r²SCAN gives NdBiO4 in P2/c (remark: 4f levels left out) an energy above the convex hull of 6 meV/atom, a crystal density of 8.10 g/cm³ and an energy of formation including the spin-orbit interaction of -2.073 eV/atom. r2SCAN+rVV10 predicts that Rb2MgHf2Se6 in C2/m has a Bader volume averaged over Rb sites of 28.3 Å³, a Bader volume averaged over Mg sites of 6.1 Å³, a Bader volume averaged over Hf sites of 13.2 Å³ and a Bader volume averaged over Se sites of 35.9 Å³. r2SCAN shifted to the HSE06 gap gives Y12SnSi4S28 in P1 a computed absorption onset energy minus bandgap of 0.18 eV, an E_onset (direct absorption, α = 10/μm) of 3.74 eV, a direct absorption coefficient at 589 nm of 0.00 per μm and an ideal solar cell efficiency η (thickness L = 0.5 μm, direct absorption) of 7.2 %. r2SCAN+rVV10 gives Cs2Pb2Se3 in C2/c a formation energy of -0.98 eV/atom. In the lab, Ti2Ni (Fd-3m) shows a volume of 14.94 Å³/atom (diffraction). r²SCAN gives intermetallic Ti2Ni in I4/mcm a volume per atom of 14.9 Å^3/atom. r2SCAN+rVV10 predicts that La2ScAs2 (lanthanum scandium arsenide) in P4/mbm has a net spin moment of 0.12 μB/atom. r²SCAN gives Au8Sn2Si (gold tin silicide) in C2/m a reflectivity at 450 nm of 63 %, a reflectivity at 550 nm of 73 %, a reflectivity at 633 nm of 75 % and a reflectivity at 650 nm of 75 %. r²SCAN predicts that Ti2ZnC in P63/mmc has a PDOS(EF) of titanium 3d orbitals per eV per atom of Ti of 0.79, a PDOS(EF) of zinc 3d orbitals per eV per atom of Zn of 0.015 and a PDOS(EF) of carbon 2p orbitals per eV per atom of C of 0.080. r²SCAN gives GeS in P212121 an average Ge Bader charge of 0.87 e and an average S Bader charge of -0.87 e. r²SCAN predicts that YBiO2S in P3m1 has a valence-band separation Ev1 − Ev2 of 0.44 eV. r2SCAN + SOC predicts that HfMoMn4 in F-43m has a MCA constant of 0.65 MJ/m³ and a magnetocrystalline anisotropy (MCA) of 0.091 meV per magnetic atom. r²SCAN gives Ra2CePtO6 (radium cerium platinum oxide) in Fm-3m a formation energy of -2.58 eV/atom. r²SCAN predicts that intermetallic Nb2Co3Ir3 in P-6m2 has a computed band gap including spin-orbit coupling of 0.00 eV. r²SCAN predicts that YRh3Ge2 (yttrium rhodium germanide) in P63/mmc has an ε2^inter(0.5 eV) of 44, an ε2^inter(0.75 eV) of 23, an ε2^inter(1 eV) of 26, an ε2^inter(1.25 eV) of 21, an ε2^inter(1.5 eV) of 17 and an ε2^inter(2 eV) of 16. r²SCAN gives TlPuVO6 in C2 a Pu-projected spin moment magnitude from a calculation with spin-orbit coupling of 1.53 Bohr magnetons and a net spin magnetisation including spin-orbit coupling of 1.88 μB per formula unit. r²SCAN gives Ba2CuSbO6 in I4/mmm a D(EF) of 0.071 per eV per atom.